First-principles data

diamond-cubic Ge (space group Fd-3m); HSE06; cell parameter a: 5.685 Å [lab value: a = 5.62 Å (diamond structure)]
FeGe(OH)6 (space group P1); r²SCAN (remark: in the model cell's axes, which needn't be the real crystal's); elastic stiffness coefficient c11: 168 GPa; elastic stiffness coefficient c12: 44.5 GPa; elastic stiffness coefficient c13: 45.0 GPa; elastic stiffness coefficient c33: 177 GPa; elastic stiffness coefficient c44: 39.6 GPa; elastic stiffness coefficient c66: 42.0 GPa
Pb5S2I6 (space group No. 12), at the r2SCAN+rVV10 geometry; HISS; calculated band gap Eg: 2.7 eV [lab value: optical gap 2.0 eV (single crystal, 298 K, approximate value, reflectance)]
B2 TiNi (space group No. 221); rev-vdW-DF2; formation energy from the elements: -0.4 eV per atom [lab value: formation enthalpy -67 kJ/mol (B2)]
stibnite Sb2S3 (space group No. 62); LDA; ω_max(Γ) with LO-TO splitting: 323 cm⁻¹
LuMnO3 (space group P63cm); optB86b-vdW; atomic volume: 12 A^3/atom [lab value: volume 11.98 Å³/atom (diffraction)]
BaSm2CuO5 (space group Pnma); LDA (remark: in its own antiferromagnetic order; 4f moments left out); net magnetic moment μ: 0.0 Bohr magnetons per atom
A15 V3Si; r2SCAN+D3; atomic volume: 13 A^3/atom [lab value: volume 13.15 Å³/atom (diffraction)]